## CuPt-ordered InGaAs2 (R3m), (11-20) surface, 8.4 Å film
PBE results
mean nearest-neighbour distance: 2.524 Å
distance between the top and bottom atomic planes of the slab: 7.160 Å
shortest interatomic contact: 2.467 Å

## GeC2O6 (C222)
r2SCAN results
remark: doubtful: it includes the strain energy of another functional's geometry
formation energy from the elements: -0.98 eV/atom

## NbW3Se8 (Pmm2)
LAK results
remark: doubtful: it includes the strain energy of another functional's geometry
formation energy from the elements: -0.58 eV/atom

## Bi4Sb2Te9 (C2/m)
PET-MAD-S 1.6+D3(BJ) (machine-learned potential) results
cell volume per atom: 34.4 Å³/atom

## Sb2O2BrI (P4mm)
PBE+D3(BJ) results
cell parameter a: 3.847 Å
c-axis length: 8.656 Å
density ρ: 6.252 g/cc
mean nearest-neighbour distance: 2.581 Å
mean interlayer spacing ⟨d⟩: 8.656 Å

## L12 Au3Ag, (111)-oriented surface, 9.4-Å-thick slab
r2SCAN results
theoretical band-gap energy: 0.00 eV

## r-boron nitride (R3m), 2D slab, 1 ML
rev-vdW-DF2 results
electron affinity χ: 1.68 eV
measured: BN (cubic, F-43m): electron affinity = -0.3 eV

## NiCu6 (C2/m), (100)-oriented surface, 4.1-Å-thick slab
PBEsol results
electronic density of states near the Fermi level (within about 0.2 eV): 0.473 states/eV per atom

## Rb2Sn2O3 (R-3m)
PBE results
formation energy from the elements: -1.43 eV/atom

## IrCoSi2 (P21), (001)-oriented surface, 9.2-Å-thick slab
PBE results
mean nearest-neighbour distance: 2.359 Å
distance between the top and bottom atomic planes of the slab: 7.566 Å
shortest interatomic contact: 2.301 Å

## GaAl3N4 (P-43m), silicon atom occupying a nitrogen lattice site, 1 of 16 replaced
HSE06 results
theoretical maximum bandgap in the neighbourhood of the Fermi energy: 1.339 eV
theoretical energy gap between occupied and unoccupied states: 0.000 eV
net magnetic moment of the simulation cell (spin only): 1 Bohr magnetons
maximum local spin moment: 0.217 Bohr magnetons
measured: Al0.75Ga0.25N (alloy, wurtzite, P63mc): band gap = 5.25 eV (film, 300 K, deep-UV photoluminescence)

## wurtzite gallium antimonide, (10-10)-oriented surface, 7.5-Å-thick slab
r2SCAN results
ionization potential (IP): 4.75 eV
measured: GaSb (F-43m): ionisation energy = 4.8 eV (photoemission threshold)

## cubic perovskite CsCdBr3 (Pm-3m)
AM05 results
cell volume per atom: 34.4 Å³/atom
measured: volume = 30.28 Å³/atom (diffraction)

## Ag2Cd (Immm), (110)-oriented surface, 9.8-Å-thick slab
optB88-vdW results
theoretical band-gap energy: 0.00 eV

## orthorhombic copper diselenide
PBEsol results
cell parameter a: 4.987 Å
lattice parameter b: 6.106 Å
c-axis length: 3.727 Å
density ρ: 6.481 g/cc
mean nearest-neighbour distance: 2.415 Å
shortest interatomic contact: 2.363 Å
measured: a = 5.025, b = 6.194, c = 3.745 Å (diffraction, on the paper's own axes)

## YSc2N3 (P-3m1), (10-10)-oriented surface, 8.5-Å-thick slab
PBEsol results
electronic density of states near the Fermi level (within about 0.2 eV): 0.356 states/eV per atom

## WVC (P3m1)
r2SCAN results
cell volume per atom: 11.6 Å³/atom

## monoclinic GaAlO3, (100)-oriented surface, 6.0-Å-thick slab
HSE06@PBE results
ionization potential (IP): 8.56 eV

## TaNbN2 (Imm2), (100)-oriented surface, 7.3-Å-thick slab
r2SCAN results
WF: 4.36 eV

## HgInAlO4 (R3m), (11-20)-oriented surface, 8.4-Å-thick slab
PBEsol+D3(BJ) results
remark: doubtful: it includes the strain energy of another functional's geometry
surface energy γ: 1.51 J/m^2

## CsICl2 (R-3m), S substituting for I, 1 in 8
PBE0 results
remark: doubtful
theoretical maximum bandgap in the neighbourhood of the Fermi energy: 2.215 eV

## Pb2SeTe (Pmc21), (010) surface, 7.5 Å film
PBEsol results
surface energy γ: 0.26 J/m^2

## cobalt aluminide, thin film exposing the (110) face, about 8 Å thick, with ruthenium in place of the outermost aluminum
PBEsol results
electronic density of states near the Fermi level (within about 0.2 eV): 1.089 states/eV per atom
spin polarization near EF: -9.00 %
maximum local spin moment: 1.243 Bohr magnetons

## InAlAsSb (P3m1)
HSEsol results
theoretical minimum direct energy gap: 0.575 eV

## Hf3ZrMo8 (R3m), neutral hafnium vacancy (next to 3 Hf, 12 Mo and 1 Zr), supercell of 36 atoms
r2SCAN results
electronic density of states near the Fermi level (within about 0.4 eV): 0.673 states/eV per atom

## Pb4S2SeTe (C2/m), (100)-oriented surface, 14.1-Å-thick slab
r2SCAN results
electron affinity χ: 4.09 eV

## α-thorium orthosilicate
MACE-MPA-0 (machine-learned potential) results
Hill shear modulus: 60.99 GPa
E_Hill: 162.0 GPa
elastic stiffness constant C11: 272.3 GPa
elastic stiffness constant C12: 41.39 GPa
elastic stiffness constant C13: 113.1 GPa
elastic stiffness constant C33: 386.1 GPa

## HfSn2Se6 (C2/m), 2D slab, 1 ML
optB88-vdW results
electron affinity χ: 5.80 eV

## GeGaSbTe4, tin atom occupying a germanium lattice site in a sheet, 1 of 4 replaced
PET-MAD-S 1.6 (machine-learned potential) results
ΔE_sub: -0.49 eV

## HfTaSi2 (P4/mmm), neutral hafnium on the tantalum site, supercell of 32 atoms
optB88-vdW results
electronic density of states near the Fermi level (within about 0.4 eV): 0.472 states/eV per atom

## BaCdSbF (P4/nmm), (100)-oriented surface, 9.3-Å-thick slab
PBE results
mean nearest-neighbour distance: 2.729 Å
distance between the top and bottom atomic planes of the slab: 7.287 Å

## Sn2Si3C4Ge (Cm), neutral Ge-on-C antisite (site 3 of 4), 30-atom cell
r2SCAN+rVV10+SOC results
electronic density of states near the Fermi level (within about 0.4 eV): 0.092 states/eV per atom